Crystal  Space group  Case  measured  Theory  Remark  Result
Nb4Co6SiGe  P-3m1  1 + 1 superlattice  -  WC  doubtful: it includes the strain energy of another functional's geometry  formation energy -0.43 eV/atom
Al2Ru  Pnma, No. 62  -  Al2Ru (Fddd): band gap 0.3 eV (polycrystal, 95% dense, Arrhenius fit of resistivity above 500 K)  revTPSS  -  theoretical band gap 0.00 eV
MnP-type palladium monosilicide  -  -  -  PBEsol  -  density of states within about 0.4 eV of the Fermi level 0.264 states/eV per atom
Co2FePd8Pt  Pm, No. 6  -  -  PBEsol  doubtful  formation energy -0.01 eV/atom
alpha-Ti  P63/mmc  -  volume 17.66 Å³/atom (diffraction)  r2SCAN+rVV10  -  volume 17.2 Å³/atom
BAl2PSb2  Imm2  -  -  PET-OMat-S (machine-learned potential)  -  shear modulus (Hill average) 36.62 GPa; Young's modulus (Hill average) 92.91 GPa; highest zone-centre vibration of the computed cell 535.1 cm⁻¹; Poisson's ratio (Hill average) 0.269; Vickers hardness (empirical estimate) 5.530 GPa; longitudinal speed of sound in a polycrystal 5.295 km/s
Cs2PdSb2  Cmcm, No. 63  -  -  HSE06  -  formation energy -0.63 eV/atom
AgAl2LaPt2  P-3m1, No. 164  -  -  N12  -  density of states within about 0.4 eV of the Fermi level 0.510 states/eV per atom
post-perovskite magnesium metagermanate  Cmcm, No. 63  -  -  HSE06  -  median energy of the optical transitions 12.88 eV
SbSnV2  Pmmm, No. 47  1 + 1 superlattice  -  r2SCAN-L  doubtful: it includes the strain energy of another functional's geometry  formation energy -0.09 eV/atom
InSSe  C2/m, No. 12  -  -  r2SCAN  -  theoretical band gap 0.91 eV
Co2NiRu3  P3m1, No. 156  -  -  MACE-MPA-0 (machine-learned potential)  -  shear modulus (Hill average) 122.3 GPa; Young's modulus (Hill average) 312.7 GPa; elastic constant C11 441.8 GPa; elastic constant C12 165.7 GPa; elastic constant C13 123.8 GPa; elastic constant C33 409.7 GPa
BaSSeSr2Te  P1, No. 1  2 + 2 superlattice  -  HSE06  -  mean distance from Se to its 6 nearest neighbours 3.230 Å
CaPdAlGe  R3m  -  -  r2SCAN  -  lattice constant a 4.272 Å; lattice constant c 15.85 Å; density 4.893 g/cm³; mean distance to the nearest neighbour 2.666 Å; mean distance from Ge to its 6 nearest neighbours 2.720 Å
Bi2GaGe2InSe2  P3m1, No. 156  2 + 2 superlattice  -  LDA  doubtful: it includes the strain energy of another functional's geometry  formation energy -0.14 eV/atom
ZrTiO4 (zirconium titanate)  Pmmm, No. 47  1 + 1 superlattice  ZrTiO4 (alloy, Pbcn): band gap 3.65 eV (diffuse reflectance at room temperature)  GLLB-SC  -  theoretical band gap 3.96 eV